Simulation summary

When orthorhombic CuHg7 [Fmmm, #69] is calculated with PET-OMAD-S (machine-learned potential), the cell volume per atom is 21.3 Å3/atom. In the lab, SO2 (Aea2) at ambient pressure shows a volume of 18.45 Å³/atom (143 K, diffraction). When orthorhombic SO2 [P212121, #19] (at 2 GPa) is calculated with r²SCAN+D3(BJ)-ATM, the cell volume per atom is 15.1 Å3/atom. When tetragonal SnCd4S5 [I4/mmm, #139] is calculated with AM05, the cell volume per atom is 20.6 Å3/atom. When orthorhombic Co2CaSiGe [Fmm2, #42] is calculated with hybrid DFT (HSE06), the cell volume per atom is 15.2 Å3/atom. We ran hybrid DFT (HSE06) on cubic AlFeMnW [F-43m, #216] (-1% biaxial strain in the (001) plane) and found that its cell volume per atom is 12.0 Å3/atom. When tetragonal Cd2GeSiAs4 [I-4, #82] (at 3 GPa) is calculated with DFT (r2SCAN), the cell volume per atom is 23.6 Å3/atom. When monoclinic PbMn10Si [C2/m, #12] is calculated with DFT-PBEsol (remark: doubtful), the cell volume per atom is 11.8 Å3/atom. When Cs2AgAuTiS4 [C222] (at 2 GPa) is calculated with r²SCAN+SOC, the cell volume per atom is 26.2 Å3/atom. When Y4OS3 [Cmmm] is calculated with DFT (r2SCAN), the cell volume per atom is 19.4 Å3/atom. When LiSrZnF6 [P312] (+1.5% biaxial strain in the (0001) plane) is calculated with DFT-PBEsol, the cell volume per atom is 13.5 Å3/atom. We ran DFT (LDA) on TaCuAl [I4mm] and found that its cell volume per atom is 14.0 Å3/atom. When cubic NbTl3S4 [I-43m, #217] is calculated with DFT-PBEsol, the cell volume per atom is 27.2 Å3/atom.